Calculated properties

Fe3Ga2 [R-3m] was studied in r2SCAN, where its mean atomic volume equals 13.7 Å3/atom. Ca₄Cu₃Ge [No. 25] was studied in r2SCAN (remark: metallic, and in good metals electrons carry most of the heat), where its bulk-to-shear modulus ratio equals 1.88, its longitudinal wave speed cL equals 4.45 km s⁻¹, its S-wave velocity VS equals 2.48 km s⁻¹, its average elastic wave velocity vm equals 2.76 km s⁻¹, its Debye temperature TD equals 285 K and its κ_min equals 0.63 W m-1 K-1. Sn-119 Mossbauer data on Eu₅Sn₃S₁₂ [No. 26] was studied in r2SCAN, where its mean IS (vs. CaSnO₃ or SnO₂) equals 1.19 mm/s. Ag4Ga [Fdd2] was studied in r2SCAN, where its absorption cross section per unit volume of a small sphere in water from 400 to 700 nm equals 17 μm²/μm³ and its absorption cross section per unit volume of a small sphere in water from 700 to 1350 nm equals 2.5 μm²/μm³. Within r2SCAN, Ca₂AuGe₃ [No. 70] is found to have a worst-axis ρ0λ of 93.6 ×10⁻¹⁶ Ω m². YInVCl6 [P-31c] was studied in r²SCAN+U+rVV10, where its total magnetic moment per atom equals 0.00 μ_B/atom. Within r2SCAN, ordered Zr₀.₅Ti₀.₅As [No. 187] is found to have a Ti–As nearest-neighbor distance of 2.54 Å and a Zr–As nearest-neighbor distance of 2.68 Å. Within r2SCAN, CoZn [P4/nmm] is found to have a heat of formation of 0.00 eV/atom. Within r2SCAN, Ba₂TaO₄ [No. 139] is found to have a Ba 5p electron count per atom (filled states) of 5.9, an occupied Ba 5p band center relative to the Fermi level of -14.80 eV, a Ta 5d electron count per atom (filled states) of 2.6, an occupied Ta 5d band center relative to the Fermi level of -6.12 eV, an O 2p electron count per atom (filled states) of 5.1 and an occupied O 2p band center relative to the Fermi level of -6.06 eV. Within r2SCAN, CoSn₄ [No. 142] is found to have a heat of formation of 0.09 eV/atom. TaNbO₅ [No. 14] was studied in HSE06, where its calculated smallest direct band-gap energy Eg,dir equals 4.09 eV, its calculated Eg^SOC equals 4.07 eV and its calculated direct gap Eg,dir with spin-orbit coupling included equals 4.07 eV. cubic Laves phase LuAl₂ [No. 227] was studied in r2SCAN, where its spectral reflectance R(λ) at 450 nm equals 64 %, its spectral reflectance R(λ) at 550 nm equals 67 %, its spectral reflectance R(λ) at 633 nm equals 64 % and its spectral reflectance R(λ) at 650 nm equals 63 %. Within r²SCAN+rVV10, C₁₆H₁₀ [No. 14] is found to have a mean atomic volume of 10.2 Å3/atom. Measurements on it find a volume of 10.64 Å³/atom (100 K, diffraction). Within r²SCAN+U, LiWSb2O8 [Cmmm] is found to have a hole eff. mass (b direction) of 1.9 m_0, a hole effective mass along the a axis of 4.2 m_0 and a c-axis hole effective mass of 12 m_0. Within r2SCAN, CmIO5 [C2/c] is found to have a Cm 6d orbital occupancy per atom of 1.1, an ε_6d − E_VBM (Cm, occupied states) of -3.53 eV, a Cm 5f orbital occupancy per atom of 7.1, an ε_5f − E_VBM (Cm, occupied states) of -0.73 eV, an I 5p electron count per atom (filled states) of 1.4 and a centroid of the occupied I 5p PDOS (E_VBM = 0) of -6.81 eV. C₁₃H₁₄O₅ [No. 4] was studied in r²SCAN+rVV10, where its mean atomic volume equals 9.4 Å3/atom. Within HSE06, Ra₂YOsO₆ [No. 225] is found to have a calculated smallest direct band-gap energy Eg,dir of 2.14 eV. Within r2SCAN, ZnAl₂Se₂S₂ [No. 5] is found to have a bulk modulus B of 48 GPa. Sr₂InMoO₆ [No. 139] was studied in r²SCAN+U, where its modulus of the indium nuclear quadrupole coupling e²Qq/h equals 57.0 MHz, its highest nuclear quadrupole resonance frequency of indium equals 9.50 MHz, its EFG Vzz (Mo) equals 6.68 ×10²¹ V/m², its molybdenum electric field gradient (EFG) asymmetry parameter equals 0.00, its modulus of the molybdenum nuclear quadrupole coupling e²Qq/h equals 3.55 MHz and its highest nuclear quadrupole resonance frequency of molybdenum equals 1.07 MHz. NiCr₃(PO₄)₄ [No. 6] was studied in r²SCAN+U, where its modulus of elasticity in shear equals 65.1 GPa, its E-modulus equals 155 GPa, its Poisson's ratio equals 0.19, its D_calc equals 3.82 g/cm³, its bulk modulus −V(∂P/∂V) equals 84.2 GPa and its elastic anisotropy index Aᵁ equals 0.12. Within r2SCAN, Sc₄Rh₂CuGa [No. 166] is found to have a modulus of elasticity in shear of 42.6 GPa, an E-modulus of 114 GPa, a Poisson's ratio of 0.34, a D_calc of 6.25 g/cm³, a bulk modulus −V(∂P/∂V) of 118 GPa and an elastic anisotropy index Aᵁ of 0.26. K₂CuFe(CN)₆ [No. 12] was studied in HSE06, where its calculated Eg equals 3.18 eV. C₇H₁₄Cl₂N₄O₂Zn [No. 2] was studied in r²SCAN + SOC, where its hole-band spin splitting equals 0.00 meV, its spin-splitting parameter α of the valence band equals 0.00 eV Å, its spin splitting ΔCB equals 0.00 meV and its conduction band spin splitting parameter αc equals 0.00 eV Å. SrCaInN [Cmcm] was studied in r2SCAN, where its In 5s electron count per atom (filled states) equals 1.3, its occupied In 5s band center relative to the Fermi level equals -5.10 eV, its In 5p electron count per atom (filled states) equals 2.3, its occupied In 5p band center relative to the Fermi level equals -1.58 eV, its N 2p electron count per atom (filled states) equals 4.8 and its occupied N 2p band center relative to the Fermi level equals -1.14 eV.